BN (F-43m), at 20 GPa by DFT (PBE) → V/N 5.7 A^3/atom; vs experimental value: BN (F-43m) at ambient pressure: volume 5.91 Å³/atom (diffraction)
LiMgPdSb (F-43m) by DFT (PBEsol) (remark: without LO-TO splitting) → highest Γ-point phonon frequency 328 cm⁻¹